Simulation summary

GdPdBi (F-43m); r²SCAN (remark: doubtful: the gap is so narrow that the bands may be crossed or inverted); calculated energy band gap 0.06 eV [experimental value: band gap 0.07 eV (polycrystal, thermal activation of resistivity above room temperature)]
trigonal Mn₂PbCl₆ (#162); PBEsol+DMFT; calculated energy band gap 4.32 eV
trigonal Pd₄Sc₃Mg₂ (#164), (101̄0) facet, slab thickness = 7.9 Å; rev-vdW-DF2; calculated energy band gap 0.00 eV
MgIrLi2 (Fmmm); r2SCAN+rVV10; calculated energy band gap 0.00 eV
orthorhombic NbTaSi (#69); optB88-vdW; calculated energy band gap 0.00 eV
rhombohedral MgB (#166), (112̄0) facet, slab thickness = 7.8 Å; HSE06; calculated energy band gap 0.00 eV
hexagonal InMgCa (#189), (101̄0) facet, slab thickness = 20.7 Å; r2SCAN+SOC; calculated energy band gap 0.00 eV
tetragonal AuPd₂Ca₃ (#123); GGA-PBEsol; calculated energy band gap 0.00 eV
orthorhombic CuCa₂O₃ (#71), (100) facet, slab thickness = 8.1 Å; HSEsol; calculated energy band gap 0.00 eV [experimental value: bulk CuCa2O3 (Immm): band gap 1.7 eV (electron spectroscopy)]
monoclinic Ir₂Cr₂C (#12); vdW-DF-C09; calculated energy band gap 0.00 eV
orthorhombic Ga₄InAs₄Sb (#44), (100) facet, slab thickness = 8.3 Å; HSE12; calculated energy band gap 1.63 eV
tetragonal Zr₂O (#136), (001) facet, slab thickness = 8.1 Å; HSE06; calculated energy band gap 0.00 eV
tetragonal Ti₃ZrGe₂ (#107), (100) facet, slab thickness = 5.6 Å; r²SCAN; calculated energy band gap 0.00 eV
tetragonal Mo₄Ta₅ (#139), (100) facet, slab thickness = 9.6 Å; HSE06; calculated energy band gap 0.00 eV
tetragonal Pd₂ZrMg (#123); HSE06; calculated energy band gap 0.00 eV
tetragonal Pd₄RuSc₅ (#123), (110) facet, slab thickness = 6.9 Å; r2SCAN+SOC; calculated energy band gap 0.00 eV